Simulation summary

- (112̄0) Al₂AsSb surface (P3m1, #156), 6.3 Å slab: DFT-HSE06 E_vac − E_VBM 5.55 eV
- (110) TiO₂-II surface (Pbcn, #60), 3.5 Å slab: DFT-HSE06 E_vac − E_VBM 8.73 eV [expt.: TiO2 (P42/mnm): ionisation energy = 8.2 eV ((110) face)]
- (001) Au₂RbAsS₄ surface (I222, #23), 8.6 Å slab: DFT-PBEsol E_vac − E_VBM 5.60 eV
- (010) PdCsBr₃ surface (C2/m, #12), 16.1 Å slab: DFT-r2SCAN E_vac − E_VBM 6.41 eV
- (010) GeS₂ surface (Fdd2, #43), 15.0 Å slab: DFT-PBEsol E_vac − E_VBM 6.15 eV
- (110) Ga₂GeTe surface (I4̄2d, #122), 16.8 Å slab: HISS E_vac − E_VBM 5.13 eV
- (010) SnMgPAs surface (Cc, #9), 12.7 Å slab: DFT-HSE06 E_vac − E_VBM 5.80 eV
- (001) KSbF₆ surface (Fm3̄m, #225), 13.6 Å slab: HSE06@PBE E_vac − E_VBM 11.46 eV
- Re₂SSe₂Te (P1̄, #2), two-dimensional crystal, 1 monolayer: rVV10 E_vac − E_VBM 5.18 eV
- (100) AuAsO₃ surface (C2/m, #12), 9.7 Å slab: r²SCAN+rVV10 E_vac − E_VBM 5.82 eV
- ZrTiI4 (Cm), sheet, 2 layers: HSE06+D3 E_vac − E_VBM 4.34 eV
- (100) Pb₄GeTe₅ surface (I4, #79), 15.0 Å slab: DFT (LDA) E_vac − E_VBM 4.96 eV
- K2CdGeSe4 (I-42m), (001) surface, 6.8 Å film: DFT-HSE06 E_vac − E_VBM 6.24 eV
- (001) Pb₂O₃ surface (Pnma, #62), 5.9 Å slab: DFT-PBEsol E_vac − E_VBM 5.39 eV
- CaPb2Te3, (010) film, about 10 Å thick: DFT-r2SCAN E_vac − E_VBM 4.56 eV
- (100) ZnAs₂ surface (P4₃2₁2, #96), 8.0 Å slab: DFT (LDA) E_vac − E_VBM 4.70 eV
- (110) BeH₂ surface (I4̄2d, #122), 5.6 Å slab: DFT-HSE06 E_vac − E_VBM 8.34 eV
- (112̄0) AlYCO surface (R3̄m, #166), 8.6 Å slab: DFT (LDA) E_vac − E_VBM 3.58 eV
- (112̄0) VLa₂MgO₆ surface (R3̄, #148), 8.3 Å slab: DFT-HSE06 E_vac − E_VBM 5.43 eV
- TlCdSbBr6 (P312), (11-20) surface, 10.7 Å film: DFT-HSE06 E_vac − E_VBM 7.18 eV
- ScAgP2Se6, Te substituting for Se in a sheet, 1 in 18: DFT-r2SCAN E_vac − E_VBM 5.83 eV
- SiC, P substituting for Si in a sheet, 4.17% P: DFT-HSE06 E_vac − E_VBM 3.35 eV
- ZrCaO₃, (010)-cut slab, roughly 10 angstroms thick, using the ordered phase's crystallographic axes, outermost calcium atoms replaced by zinc: DFT-PBEsol E_vac − E_VBM 6.13 eV
- BaMgBiH (P4/nmm), (100) surface, 7.1 Å film: EV93 E_vac − E_VBM 3.01 eV